BEEF-vdW gives BaCa2Sn (Cmcm) (+0.8% biaxial strain in the (001) plane) a density of states N(E) averaged over approximately EF ± 0.2 eV of 0.494 states/eV per atom. PET-MAD-S 1.6 (machine-learned potential) predicts that WRuIr2O8 (Cmm2) (remark: without LO-TO splitting) has a highest phonon wavenumber at q = 0 (without LO–TO splitting) of 747 cm^-1. HSE06@PBE predicts that rock-salt LiCl has a theoretical Eg of 7.88 eV. In experiments on it, the band gap is 9.4 eV. r2SCAN+D3(BJ) gives C20H20AsF6O4S12 (P-1) (external pressure of 4 GPa) a density of states N(E) averaged over approximately EF ± 0.4 eV of 0.062 states/eV per atom. r2SCAN+rVV10 predicts that Ac2CrAlO6 (P4/mmm) (remark: not the ground state) has an average volume per atom of 11.8 A^3/atom. PET-MAD-S 1.6 (machine-learned potential) gives CsCl-type IrAl ([110] axis strained uniaxially by +3%) an energy difference ΔE with respect to the unstrained lattice of 11.26 meV atom⁻¹ and a uniaxial stress (tension positive) of 8.793 GPa. LDA predicts that C10H12O8 (P-1) (remark: doubtful) has an electron effective mass m* of 5.58 m0. PBEsol gives Ta4N5 (I4/m) ([100] axis strained uniaxially by -3%) a density of states N(E) averaged over approximately EF ± 0.2 eV of 0.170 states/eV per atom, an energy difference ΔE with respect to the unstrained lattice of 17.87 meV atom⁻¹ and a uniaxial stress (tension positive) of -17.47 GPa. PBEsol gives Ag2HgPbS2Te2 (Aem2) (remark: doubtful) an index of refraction at 589 nm of 2.867. M06-SX gives MgZn5Se2Te4 (P3m1) ([1-100] axis strained uniaxially by +1.5%) a theoretical Eg of 1.71 eV. PET-OMat-S (machine-learned potential) predicts that Ta5Ni (Cmmm) has a θD from the mean sound velocity of 247.9 K. HSE06 gives Na2UF8 (I4/mmm) (biaxially strained by +2.4% in the (001) plane) a lattice parameter a of 5.743 Å, a c of 10.39 Å, a density of 4.224 g/cm³, an average distance from each atom to its closest neighbor of 2.171 Å, a shortest F–neighbor distance in the first coordination shell of 2.104 Å and a longest F bond length in the first coordination shell of 2.104 Å. As measured, unstrained Na2UF8 (I4/mmm) has a = 5.27, c = 11.2 Å (single crystal, X-ray diffraction).